First-principles data

Within r2SCAN meta-GGA, Fe2NiSi [F-43m] is found to have a net spin moment of 1.36 μB per atom. In experiments on it, the saturation moment per atom is 1.025 μB (inverse Heusler, Hg2CuTi type, SQUID magnetometry). gratonite (Pb9As4S15) was studied in r2SCAN+rVV10, where its net spin moment equals 0.00 μB per atom. Within r2SCAN+rVV10, ThAlH [Cmcm] is found to have a net spin moment of 0.00 μB per atom. CsSnI2Cl [Pmc21] was studied in r2SCAN+rVV10, where its net spin moment equals 0.00 μB per atom. BaHg [Pm-3m] was studied in r2SCAN meta-GGA, where its net spin moment equals 0.00 μB per atom. TlIrO4 [P2/m] was studied in vdW-DF3-opt2, where its net spin moment equals 0.00 μB per atom. Ra2SmBiO6 [Fm-3m] was studied in r2SCAN meta-GGA (remark: 4f moments left out), where its net spin moment equals 0.00 μB per atom. LiBaBi [P-6m2] was studied in r2SCAN+rVV10, where its net spin moment equals 0.00 μB per atom. In2O2(CO3) [P1] was studied in HSE06 hybrid DFT, where its net spin moment equals 0.00 μB per atom. Within r2SCAN+rVV10, NaTlO [R3m] is found to have a net spin moment of 0.00 μB per atom. Within r2SCAN+rVV10, CoTeCl [C2/m] is found to have a net spin moment of 0.00 μB per atom. ZrBrCl2 [Amm2] was studied in rev-vdW-DF2, where its net spin moment equals 0.00 μB per atom. Within r2SCAN+rVV10, La2IrPtI [P-6m2] is found to have a net spin moment of 0.00 μB per atom. Within rev-vdW-DF2, NaSnN [P63mc] is found to have a net spin moment of 0.00 μB per atom. TiW2 [I4/mmm] was studied in r2SCAN meta-GGA, where its net spin moment equals 0.00 μB per atom. Within r2SCAN meta-GGA, Na5(HPO4)(PO4) [Pm] is found to have a net spin moment of 0.00 μB per atom. Within BEEF-vdW, KAuTe [Pmma] is found to have a net spin moment of 0.00 μB per atom. Within r2SCAN+rVV10, CaPd2As2 [I4/mmm] is found to have a net spin moment of 0.00 μB per atom. K2AgPBr6 [R-3] was studied in r2SCAN+rVV10, where its net spin moment equals 0.00 μB per atom. Within r2SCAN+D4, zinc cyanamide (ZnCN2) [I-42d] is found to have a net spin moment of 0.00 μB per atom. Within r2SCAN meta-GGA, Cs8Ta7SbF48 [R-3] is found to have a net spin moment of 0.00 μB per atom. Within r2SCAN meta-GGA, BaZnOTe [R3m] is found to have a net spin moment of 0.00 μB per atom. Within r2SCAN+rVV10, MgCd(OH)4 [P-3m1] is found to have a net spin moment of 0.00 μB per atom. Within r2SCAN+rVV10, NbI2Cl3 [Pmn21] is found to have a net spin moment of 0.00 μB per atom. Within vdW-DF3-opt2, NbMoB4 [P6/mmm] is found to have a net spin moment of 0.00 μB per atom. Rb4Ta3SbO12 [R-3m] was studied in r2SCAN meta-GGA, where its net spin moment equals 0.00 μB per atom. Within r2SCAN meta-GGA, calcium stannate (CaSnO3) [R3c] is found to have a net spin moment of 0.00 μB per atom. SrAc2Te3 [Immm] was studied in r2SCAN+rVV10, where its net spin moment equals 0.00 μB per atom. Within r2SCAN+D4, NbO2Cl [Pnma] is found to have a net spin moment of 0.00 μB per atom. Within r2SCAN meta-GGA, Au3Tl2Sb2 [P2/m] is found to have a net spin moment of 0.00 μB per atom. LiNi2Ge2 [P-3m1] was studied in r2SCAN meta-GGA, where its net spin moment equals 0.00 μB per atom. Within r2SCAN meta-GGA, lithium arsenide (Li3As) [P63/mmc] is found to have a net spin moment of 0.00 μB per atom.